Calculated properties

When the CrPd<sub>4</sub>Au<sub>4</sub>(110) surface (I4/mmm, tetragonal) (11.9 Å thick film) is calculated with BEEF-vdW (remark: not the ground state), the work function is 5.27 eV.

We ran WC on a neutral F vacancy (site 3 of 3) in TiGaF<sub>5</sub> (C2/c, monoclinic) (28 atoms/cell) and found that its net spin moment of the cell is 1 μB and its largest spin moment on one atom is 0.295 μB.

When Ag<sub>3</sub>CuAl<sub>3</sub> (I4mm, tetragonal) is calculated with DFT-r2SCAN, the lattice constant a is 2.964 Å and the lattice constant c is 24.68 Å.

When a neutral Li interstitial defect in RbHg<sub>2</sub>F<sub>5</sub> (Immm, orthorhombic) (32-atom supercell, referenced to the pure elements) is calculated with BEEF-vdW (remark: doubtful: it includes the strain energy of another functional's geometry), the formation energy is -3.08 eV.

We ran HISS on the Cs<sub>3</sub>K<sub>2</sub>AuAs<sub>2</sub>(11-20) surface (R-3m, rhombohedral) (14.9 Å thick film) and found that its ionization energy is 2.43 eV.

When a C dopant on a N site (next to 3 Al and 1 Sc) in ScGaAlN<sub>3</sub> (P6<sub>3</sub>mc, hexagonal) (sublattice concentration 1/18) is calculated with r2SCAN+D3(BJ), the substitution energy is 4.09 eV.

We ran PET-OMat-S (machine-learned potential) on KPrTe<sub>2</sub> (R-3m, rhombohedral) and found that its volume is 38.8 Å³/atom. As measured, it has a volume of 37.21 Å³/atom (diffraction).

When Ba<sub>4</sub>LaO<sub>5</sub> (I4, tetragonal) is calculated with DFT-HSE06 (remark: doubtful: it includes the strain energy of another functional's geometry), the formation energy is -2.62 eV/atom.

When the Zr<sub>2</sub>Ni<sub>7</sub>(001) surface (C2/m, monoclinic) (6.0 Å thick film) is calculated with DFT-r2SCAN, the work function is 4.91 eV.

When Co2AgS4 (I41/amd) is calculated with HISS, the density of states within about 0.4 eV of the Fermi level is 0.324 states/eV per atom.

We ran DFT-PBEsol on Ba<sub>3</sub>Fe<sub>2</sub>SnO<sub>9</sub> (P-3m1, trigonal) and found that its formation energy is -2.08 eV/atom.

We ran DFT-r2SCAN on Ti<sub>4</sub>Co<sub>5</sub>Ag (P4/mmm, tetragonal) and found that its volume is 13.0 Å³/atom.

We ran DFT-PBEsol on the BaCaCu<sub>2</sub>Si<sub>2</sub>(11-20) surface (P-3m1, trigonal) (8.2 Å thick film) and found that its density of states within about 0.2 eV of the Fermi level is 0.932 states/eV per atom.

We ran PBEsol+DMFT on a Ru dopant on a Fe site in alpha-FeSi<sub>2</sub> (sublattice concentration 1/8) and found that its largest lasting moment of a d shell in the paramagnet is 0.238 μB and its largest instantaneous moment of a d shell is 1.581 μB.

When Ti<sub>8</sub>N<sub>4</sub>O (P-4m2, tetragonal) is calculated with revTPSS, the density of states within about 0.4 eV of the Fermi level is 0.597 states/eV per atom.

When the RaCd<sub>2</sub>Sb<sub>2</sub>(11-20) surface (P-3m1, trigonal) (12.0 Å thick film) is calculated with DFT-HSE06, the calculated smallest direct gap is 0.883 eV.